DFT results

Ge2BiSbTe5 (Cm), (010) surface, 9.1 Å film
functional: DFT-LDA
electron work function: 4.8 eV

GaAl4P5 (Imm2), (100) surface, 7.7 Å film
functional: HSE06@PBE
calculated bandgap: 2.1 eV

ordered Si0.75Ge0.25C (P-43m), Li on the Ge site (Li_Ge), 1 in 4
functional: GGA-PBE
unit-cell edge length a: 4.441 Å
average distance from the impurity site to the 4 nearest atoms: 2.103 Å
per-atom volume change ΔV/V0: 0.426 %

ZrTa5C6 (P-3m1), neutral missing Ta atom (V_Ta) (site 1 of 3), 36-atom cell, from the pure elements
functional: rev-vdW-DF2
remark: doubtful: it includes the strain energy of another functional's geometry
defect formation enthalpy ΔHf: 4.5 eV

(110)-oriented t-lanthanum orthovanadate surface, 10.5 Å film
functional: r²SCAN
electron affinity: 4.2 eV

HP3-silicon(IV) sulfide, neutral S-on-Si antisite defect (S_Si), 24-atom cell
functional: GGA-PBEsol
mean outward relaxation of the nearest neighbours around the defect: 0.106 Å
largest host-atom relaxation distance: 0.493 Å

aluminum orthoniobate (AlNbO4) (Pbcn), (010) surface, 11.3 Å film
functional: r²SCAN
electron affinity: 3.9 eV

elpasolite caesium silver antimony chloride
functional: GGA-PBEsol
direction-averaged optical dielectric constant: 4.868
isotropically averaged refractive index n(λ → ∞): 2.206
ne − no: 0.000

cubic scandium(III) nitride
functional: rSCAN
calculated bandgap: 0.3 eV
measured: band gap = 1.2 eV (rock salt, ARPES)

ordered Hf0.25Zr0.75Se2 (P-3m1), sheet, 1 layer
functional: PET-OMAD-S+D3(BJ) (machine-learned potential)
heat of formation: -1.1 eV atom⁻¹

CdHgZn2P2BrCl (Cm)
functional: PBEsol+D3(BJ)+SOC
remark: doubtful: it includes the strain energy of another functional's geometry
energy relative to the composition-weighted average of CdHgZn2P2Br2 and CdHgZn2P2Cl2 in their Pmm2 forms: 1.827 meV/atom

silver diphosphide (AgP2) (P21/c), (100) surface, 11.3 Å film
functional: PBE+D3
electron affinity: 2.7 eV

β-platinous iodide (P21/c)
functional: optB88-vdW
calculated minimum direct energy gap: 0.868 eV

ordered GeI1.25Br0.75, sheet
functional: HSE
remark: doubtful
ionization energy: 6.3 eV

CoAuSi2 (Pmn21), (010) surface, 11.0 Å film
functional: PW91
DOS within ~0.2 eV of EF: 0.376 states/eV per atom

HfSeTe (P3m1), Sb substituting for Se, 1 in 9
functional: DFT-LDA
remark: doubtful: it includes the strain energy of another functional's geometry
substitution energy: 2.0 eV